DFT results

Compound & Symmetry & Case & Theory & Calculated band gap [eV] & experiment \\
\hline
Sc$_5$Al$_3$N$_8$ & Pmmm & - & evGW@r2SCAN & 1.65 & - \\
AlPbO3 & P-31m & on the lattice of AlGeO3 & rev-vdW-DF2 & 1.19 & - \\
Mg$_4$GeSe$_4$S & Cm & - & TASK & 1.49 & - \\
CaAu2Ga3 & P6/mmm & - & HSE06 & 0.00 & - \\
AgScSO5 & C2/c & - & HSE06 & 4.34 & - \\
NaCu$_4$P$_3$ & R-3m & - & LDA & 0.00 & - \\
RbTaO3 & Pm-3m & on the lattice of KTaO3 & r2SCAN50 & 6.69 & - \\
Ga$_2$BiAs & R3m & - & HSE06 & 0.00 & - \\
Mo$_7$Cu & P4/mmm & on the lattice of Mo7Ag & HISS & 0.00 & - \\
Zr$_3$TiP$_2$Se$_4$ & Pm & - & LDA (VWN) & 0.00 & - \\
Ti$_2$GeC MAX phase & - & - & r2SCAN+SOC & 0.00 & band gap = 0 eV (a metal, no gap) \\
Ba$_2$Pd$_3$P & Pmm2 & - & HSE06 & 0.00 & - \\
γ-InSe & R3m & -1.6% uniaxial strain along [11-20] & HSE06+D3(BJ) & 1.27 & unstrained InSe (γ, R3m): band gap = 1.25 eV (single crystal, 298 K, PL peak energy, exfoliated multilayer flake about 20 nm thick, photoluminescence) \\
Mg2Sn2Se3Te & Cm & on the lattice of Mg2Pb2Se3Te & r2SCAN & 0.75 & - \\
HfReSn$_2$S$_8$ & C2/m & - & HSEsol+SOC & 0.00 & - \\
SnSi$_7$Ge$_2$ & Cm & - & r2SCAN-L & 0.51 & - \\
CaAl$_2$Te$_4$ & P4/nbm & +1% biaxial strain in the (001) plane & r2SCAN+D4 & 1.75 & - \\
Sr$_2$Sb & I4/mmm & - & r2SCAN & 0.00 & - \\
Sr4SeTe3 & Cmmm & - & r2SCAN+rVV10 & 2.08 & - \\
Mn$_5$Fe & P-62m & - & LDA & 0.00 & - \\
InAl$_2$NSb$_2$ & Cm & - & HSE06 & 0.00 & - \\
LaBiO$_2$S & I4mm & - & WC & 1.75 & - \\
InGaS2 & R3m & - & HSE12 & 2.32 & - \\
Ir$_2$PtNi & I-4m2 & -0.75% biaxial strain in the (001) plane & PBEsol & 0.00 & - \\